Simulation summary

compound & space group & system & theory & computed E$_g$ [eV] & observed \\
\hline
SnS & No. 36 & - & r2SCAN+rVV10 & 1.1 & SnS (alpha-SnS, orthorhombic Pnma): band gap 1.05 eV \\
Cu$_2$GeS$_2$Te & No. 44 & -2% uniaxial strain along [010] & HSE06 & 1.1 & - \\
γ-H$_2$CdO$_2$ & - & +3% biaxial strain in the (001) plane & GW (G0W0 from PBEsol) & 3.3 & H2CdO2 (P-3m1): band gap 4.45 eV (nanostructure, 40 nm, optical absorption) \\
SnSTe & No. 24 & - & r2SCAN & 1.3 & - \\
Ir2Ni & P-3m1 & +2% uniaxial strain along [11-20], other dimensions held & HSE06 & 0.0 & - \\
BaSrTe$_2$ & No. 166 & -1.5% uniaxial strain along [11-20] & RS-DDH & 2.6 & - \\
BaTa$_2$O$_6$ & No. 123 & - & MS2 & 2.4 & BaTa2O6 (orthorhombic): band gap 4.1 eV \\
HgCd3S2Se2 & Pmm2 & - & PBE0 & 1.8 & - \\